| Compound | Symmetry | Functional | Remark | Result | measured |
|---|---|---|---|---|---|
| hexagonal thallium(I) orthoborate | #176 | r2SCAN meta-GGA | - | volume 20.1 Å³ per atom | volume = 20.09 Å³/atom (diffraction) |
| tetragonal Cs2OsO4Cl2 | #115 | r2SCAN+rVV10 | - | computed energy band gap 1.62 eV | - |
| orthorhombic YPtSi2 | #71 | DFT (PBE) | - | mass density 7.78 g/cm³; ΔE vs. competing phases -8 meV/atom; crystal binding energy relative to isolated atoms 5.70 eV atom⁻¹; N(EF) 0.28 per eV per atom | - |
| trigonal Li2GeC3Br4 | #156 | r2SCAN+rVV10 | - | computed energy band gap 0.00 eV | - |
| monoclinic Pd2IBrCl2 | #7 | r2SCAN+rVV10 | - | mass density 5.39 g/cm³; crystal binding energy relative to isolated atoms 2.91 eV atom⁻¹ | - |
| hexagonal Mn2Ni3Ge3 | #193 | DFT (PBEsol) | - | magnetization M 0.00 μB/atom | - |
| tetragonal Rb4PdBr2 | #123 | r2SCAN+rVV10 | - | maximum local magnetic moment 0.01 Bohr magnetons; net magnetization 0.02 T; absolute value of the spin polarization at EF 43 % | - |
| cubic magnesium silicide | - | r2SCAN meta-GGA | - | mass density 2.00 g/cm³; ΔE vs. competing phases -85 meV/atom; crystal binding energy relative to isolated atoms 2.90 eV atom⁻¹ | density = 1.99 g/cm³ (300 K) |
| CsCl-type scandium antimonide | - | r2SCAN meta-GGA | - | computed energy band gap 0.00 eV | - |
| monoclinic trivanadium heptoxide | #12 | r2SCAN meta-GGA | the magnetic order is undecided | magnetization M 0.10 μB/atom | - |
| tetragonal CsLaF4 | #123 | evGW0 | - | computed energy band gap 10.11 eV | - |
| orthorhombic ThRhAs | #62 | DFT (PBE) | - | magnetization M 0.00 μB/atom | - |
| triclinic TlNiF6 | #2 | r2SCAN+U | - | volume 12.8 Å³ per atom | - |
| BeGaAsTe | R3m | HSE06 hybrid DFT | - | computed Eg (direct) 1.68 eV | - |
| monoclinic Tb4Nb2O11 | #8 | DFT (PBE) | - | volume 13.1 Å³ per atom | - |
| orthorhombic ScWB4 | #47 | r2SCAN meta-GGA | - | computed energy band gap 0.00 eV | - |
| tetragonal beryllium phosphide | #137 | r2SCAN meta-GGA | - | mass density 2.24 g/cm³; crystal binding energy relative to isolated atoms 3.97 eV atom⁻¹ | Be3P2 (cubic, anti-Mn2O3 type, Ia-3): density = 2.25 g/cm³ (298 K) |
| tetragonal V2Ga5Al | #123 | r2SCAN meta-GGA | - | G-modulus 95.5 GPa; Young's modulus E 231 GPa | - |
| trigonal InSiTe3 | #162 | HSE06 hybrid DFT | - | computed energy band gap 0.95 eV | - |
| trigonal CaBeAsH | #156 | r2SCAN+rVV10 | - | magnetization M 0.00 μB/atom | - |
| tetragonal Li4IrO5 | #87 | r2SCAN meta-GGA | - | bulk elastic modulus 82 GPa | - |
| tetragonal LaMgGe | #129 | r2SCAN meta-GGA | - | volume 24.8 Å³ per atom | - |
| KLaCu2As2 | P-3m1 | DFT-LDA | - | volume 21.7 Å³ per atom | - |
| wurtzite boron phosphide | - | HSE06 hybrid DFT | - | ΔEf -0.48 eV atom⁻¹ | BP (F-43m): formation enthalpy = -115 kJ/mol (give or take 0.024, from β-rhombohedral boron and white phosphorus, at 298 K, by fluorine combustion calorimetry) |
| ScAl3C2O2 | P3m1 | r2SCAN meta-GGA | - | volume 11.5 Å³ per atom | - |
| monoclinic RbTlBr3 | #12 | r2SCAN+rVV10 | - | mass density 5.38 g/cm³; ΔE vs. competing phases 88 meV/atom; crystal binding energy relative to isolated atoms 2.70 eV atom⁻¹ | - |
| orthorhombic NaNbV2O8 | #31 | r2SCAN+rVV10 | - | mass density 3.82 g/cm³; ΔE vs. competing phases 30 meV/atom; crystal binding energy relative to isolated atoms 6.00 eV atom⁻¹ | - |
| tetragonal HfNiSi2 | #129 | r2SCAN meta-GGA | - | volume 14.8 Å³ per atom | - |
| tetragonal MoOs5Si4 | #123 | r2SCAN meta-GGA | - | volume 13.1 Å³ per atom | - |
| BiInSe3 | Pnma | r2SCAN+rVV10 | - | computed Eg (direct) 1.55 eV | - |
| monoclinic K3Bi3O8 | #6 | r2SCAN+D3 | - | mass density 6.30 g/cm³; ΔE vs. competing phases 23 meV/atom | - |
| rhombohedral YAg3Cl6 | #148 | r2SCAN+rVV10 | - | magnetization M 0.00 μB/atom | - |